Computed values

| Crystal | Symmetry | Functional | Lowest zone-centre optic mode frequency (negative when imaginary) [cm^-1] | Mean electronic dielectric constant ε_∞ | Static refractive index n(0) averaged over directions | Birefringence (n_e − n_o) | experimental value |
|---|---|---|---|---|---|---|---|
| AlYO₃ | P3m1 | GGA-PBEsol | 140.1 | 4.090 | 2.022 | -0.081 | AlYO3 (Pnma): refractive index = 1.95 (298 K, Ce-activated), size of the birefringence = 0.017 (single crystal, at 589 nm); AlYO3 (orthorhombic distorted perovskite (Pbnm), Pnma): electronic permittivity = 3.677 (single crystal, along a, 300 K, spectroscopic ellipsometry) |